First-principles data

compound, space group, case, functional, remark, result, observed
MgCd2S3, Cm, "neutral Cd vacancy (site 4 of 4), 36-atom cell, from the pure elements", r2SCAN, -, formation energy 4.79 eV, -
cubic BaBi3 (111) surface, Pm-3m, 5.8 Å thick film, HISS, doubtful, work function 3.28 eV, -
orthorhombic MnGaB (110) surface, Cmmm, 11.1 Å thick film, HSEsol, -, net magnetic moment 0.87 μB/atom, -
tetragonal Tl2SeBr6 (101) surface, I4/m, 5.9 Å thick film, GAM, doubtful: it includes the strain energy of another functional's geometry, surface energy 0.06 J/m2, -
tetragonal YSc2InN, P4/mmm, -, PET-MAD-S 1.6 (machine-learned potential), doubtful: the cell and its end members may not have kept one structure, energy of mixing from Sc3InN and Y3InN in the Pm-3m structure 16.67 meV/atom, -
rhombohedral Hf2PdNiSi2, R3m, -, PBEsol+DMFT, -, largest lasting moment of a d shell in the paramagnet 0.000 μB; largest instantaneous moment of a d shell 1.022 μB, -
Mg2RhNiSb2, Ibam, "(010) surface, 12.4 Å film", PBEsol, -, computed band gap 0.00 eV, -
monoclinic Sn3Ge3Se2S2Te2, Cm, -, PET-OMat-S (machine-learned potential), -, volume 26.9 Å³/atom, -
tetragonal CaRh2GeP (100) surface, I4mm, 10.1 Å thick film, MS0, -, computed band gap 0.00 eV, -
Pt5Sn, Cmmm, "(100) surface, 10.0 Å film", r²SCAN+SOC, -, work function 5.22 eV, -
tetragonal Na2InGaSe4 (100) surface, I-4, 10.1 Å thick film, BEEF-vdW, -, electron affinity 4.03 eV, -
Hf2S3Se, -, "neutral Se vacancy (site 2 of 2) in a sheet, 36-atom cell, from the pure elements", r2SCAN, doubtful, formation energy 3.61 eV, -
tetragonal FeRh5Pt4, P4/mmm, -, PET-OMat-S (machine-learned potential), not the ground state, formation energy -0.03 eV/atom, -
orthorhombic Sc2InN, Cmcm, -, HSE12, -, density of states within about 0.2 eV of the Fermi level 0.464 states/eV per atom, -
orthorhombic Sr2Co3O5, Immm, -, PBEsol, -, volume 11.9 Å³/atom, -
BaPd2Ga, Pmmn, "neutral Pd vacancy, 32-atom cell, from the pure elements", HSE06, doubtful: it includes the strain energy of another functional's geometry, formation energy 1.54 eV, -
trigonal MoRhCo2 (11-20) surface, P3m1, 5.3 Å thick film, SOGGA, -, work function 4.40 eV, -
cubic CuAl2O4, Fd-3m, "Na on the Cu site (Na_Cu), sublattice concentration 1/4", PBEsol, -, lattice constant a 8.128 Å; mean distance from the doped site to its 4 nearest neighbours 2.064 Å; change in volume per atom 1.794 %, -
trigonal Sc3Au2Cu, P-3m1, "Hf on the Sc site (Hf_Sc) (next to 4 Au and 4 Cu), doped with 5.56% hafnium", HSE12s, -, density of states within about 0.4 eV of the Fermi level 0.513 states/eV per atom, -
rhombohedral Co2AgAl4, R-3m, -, PBEsol, without LO-TO splitting, highest zone-center phonon frequency 364 cm-1, -
rhombohedral Fe2PtNi (11-20) surface, R-3m, 3.9 Å thick film, PBEsol, -, mean distance to the nearest neighbour 2.408 Å; distance between the film's outermost nuclei 2.743 Å; shortest distance between two atoms 2.218 Å, -
Ca6ZnGa, I4/mmm, "(100) surface, 7.8 Å film", LDA, -, work function 2.91 eV, -
Ca2CoWO6, Fm-3m, -, PBEsol, doubtful: the cell isn't fully relaxed, volume 11.7 Å³/atom, Ca2CoWO6 (P21/c): volume = 11.67 Å³/atom (diffraction)
orthorhombic ZrTiTa2Si8, Pmm2, "Nb on the Ta site (Nb_Ta) (site 2 of 2), sublattice concentration 1/8", HSE06, -, density of states within about 0.4 eV of the Fermi level 0.325 states/eV per atom, -